Simulation summary

PBEsol run on LiTiPtAl [F-43m] finished: min. optical phonon freq. at Γ (imag. as negative) = 207.4 1/cm, mean clamped-ion dielectric constant = 20.31, directionally averaged long-wavelength refractive index = 4.506, Δn (ne − no) = 0.000
M06-SX run on IrCuAl6 [P4/mmm] finished: calculated Eg = 0.0 eV
LDA run on Al2Sn2Se3S [Fmm2] finished: mean atomic volume = 24 A^3/atom
SG4 run on Ta4ZnC2S [P-6m2] finished: heat of formation = -0.6 eV atom⁻¹
r2SCAN run on HfTaGe [Fmmm] finished: D(E) averaged from about 0.2 eV below to about 0.2 eV above EF = 0.487 states/eV per atom, isotropically averaged Drude plasma energy = 4.046 eV, ρ0λ averaged over transport directions = 14.99 10⁻¹⁶ Ω m²
SevenNet-0 (machine-learned potential) run on lanthanum carbide (LaC2) [I4/mmm], fixed EuC2 cell finished: min. optical phonon freq. at Γ (imag. as negative) = 180.9 1/cm
PBEsol run on Mg2ZnO3 [Immm] finished: mean atomic volume = 9 A^3/atom
r²SCAN+D3(BJ) run on sodium tetrathiophosphate (Na3PS4) [Pmn2_1] finished: mean atomic volume = 25 A^3/atom; vs measured: Na3PS4 (P-421c): volume = 21.44 Å³/atom (300 K, diffraction)
HSE12s run on Ga3Al2N2As3 [R3m], fixed Ga3Al2N2P3 cell finished: D(E) averaged from about 0.2 eV below to about 0.2 eV above EF = 0.053 states/eV per atom
HSE06 run on Cd3ZnSeTe3 [R3m], -1.5% biaxial strain in the (10-10) plane finished: calculated direct band gap = 1.265 eV, strain energy = 3.268 meV atom⁻¹, average in-plane stress (tensile positive) = -1.093 GPa
B3PW91 run on palladium diphosphide (PdP2) [C2/c], -1.6% uniaxial deformation along [001] finished: calculated direct band gap = 1.854 eV
HSE06 run on ZnSc2InN [P4/mmm] finished: min. optical phonon freq. at Γ (imag. as negative) = 44.87 1/cm